1. Ga5N4Sb (I-4m2): PBEsol volume 14.3 Å³ per atom
2. AgBiOSe (P4/nmm), ε_biax = +1.5% in the (110) plane: HSE06 volume 19.4 Å³ per atom
3. ZnLaNi2As2 (P-3m1): LDA volume 16.0 Å³ per atom
4. chalcostibite CuSbS2 (Pnma), -0.8% biaxial strain in the (001) plane: r2SCAN volume 20.8 Å³ per atom [lab value: unstrained CuSbS2 (Pnma): volume = 20.70 Å³/atom (diffraction)]
5. CeCuAl3 (Fmm2): PET-OMat-S (machine-learned potential) volume 18.9 Å³ per atom
6. Nb2N (Pnnm): r2SCAN volume 13.5 Å³ per atom
7. MoCoPt2 (Cmcm): HSE06 (remark: doubtful) volume 14.5 Å³ per atom
8. Sc2RhZn (P4/mmm): AM05 volume 17.1 Å³ per atom
9. L21 YAu2In: PBEsol volume 20.4 Å³ per atom [lab value: volume = 20.58 Å³/atom (diffraction)]
10. CuPN2 (I-42d), -2.4% biaxial strain in the (110) plane: r2SCAN volume 9.3 Å³ per atom
11. MnAlH6 (R-3): PET-OMat-S (machine-learned potential) volume 8.0 Å³ per atom
12. Al2Si (P-3m1): rVV10 volume 19.2 Å³ per atom
13. BiNbO4 (Cmc2_1): HISS volume 13.7 Å³ per atom [lab value: BiNbO4 (P-1): volume = 13.55 Å³/atom (diffraction)]
14. Y2O2Te (I4/mmm): PBEsol volume 18.6 Å³ per atom
15. NbNiPt2 (Pmmn): r2SCAN volume 14.5 Å³ per atom
16. RuSi (R-3m): SCAN+rVV10 volume 12.1 Å³ per atom